orthorhombic BaCaSi$_{4}$(1 1 0) slab (C222$_{1}$), 19.5 Å film; PBE+D3(BJ); E$_{vac}$ − E$_{F}$ 2.68 eV
orthorhombic IrPtAg$_{2}$ (Pmm2); GGA-PBE (remark: doubtful); density of states N(E) averaged over approximately E$_{F}$ ± 0.4 eV 0.813 states/eV per atom; enthalpy of mixing ΔH$_{mix}$ from the P-6m2 end members IrAg and PtAg 24.83 meV atom⁻¹
orthorhombic Ti$_{2}$CrN$_{3}$ (Immm); GGA-PBE; E$_{form}$ -1.31 eV atom⁻¹
hexagonal CoAg(11-20) slab (P-6m2), 5.4 Å film; RPBE; density of states N(E) averaged over approximately E$_{F}$ ± 0.2 eV 1.179 states/eV per atom; electron spin polarization in an energy window around E$_{F}$ -73.57 %; max. atomic spin moment m$_{s}$ 1.850 μB
monoclinic KSbSe$_{2}$(0 0 1) slab (P2/c), 12.5 Å film; GGA-PBE; average nearest-neighbor distance 2.762 angstrom; film thickness t from the outermost nuclear positions 9.874 angstrom; shortest interatomic distance d$_{min}$ 2.513 angstrom
tetragonal CsLiTeO$_{4}$(1 0 0) slab (I-4), 6.0 Å film; PBE+D3(BJ); electron affinity χ 2.61 eV
YScSi2O7 (C2); r²SCAN; cell length a 6.720 angstrom; b-axis lattice constant 8.694 angstrom; lattice parameter c 4.690 angstrom
trigonal CoCl$_{2}$ (P-3m1), atomically thin sheet, 1 layer; LDA (VWN)+U; computed energy gap 2.78 eV [experiment: CoCl2 (R-3m): band gap = 3.9 eV (film, 1 layer, scanning tunnelling spectroscopy at low temperature)]
HfZrGe2O8 (I-4), Bi substituting for Ge (site 2 of 2), 1 in 4; GGA-PBE; energy of substitution 3.47 eV
ferroelectric LiTaO$_{3}$ (R3c), ruthenium-for-tantalum substitution, 1 in 8; GGA-PBE; computed largest energy gap near the Fermi level 1.117 eV; computed occupied-unoccupied gap 0.740 eV [experiment: undoped LiTaO3 (R3c): band gap = 4.7 eV]
hexagonal BN (P-6m2), atomically thin sheet, 4 layers; optB88-vdW (remark: doubtful); electron affinity χ 1.65 eV [experiment: BN (cubic, F-43m): electron affinity = -0.3 eV]
orthorhombic BaSrHfZrO$_{6}$ (Pmmm); GW (G0W0 from PBE); computed energy gap 4.98 eV
rock-salt AgBr (Fm-3m); HSE06@PBE; computed energy gap 1.95 eV [experiment: band gap = 2.6 eV (NaCl structure, 298 K)]
HfTiTe$_{2}$Se$_{2}$, atomically thin sheet; SevenNet-0 (machine-learned potential); mixing energy relative to isostructural HfTiSe$_{4}$ and HfTiTe$_{4}$ sheets 7.524 meV atom⁻¹
tetragonal Sr$_{2}$TiSnO$_{6}$ (I4/m); GGA-PBEsol; cell length a 5.585 angstrom; lattice parameter c 8.030 angstrom; density 5.806 g/cm3; average nearest-neighbor distance 2.092 angstrom; shortest interatomic distance d$_{min}$ 1.953 angstrom
hexagonal K$_{3}$P(0001) slab (P6$_{3}$/mmc), 20.3 Å film; r²SCAN; electron affinity χ 1.55 eV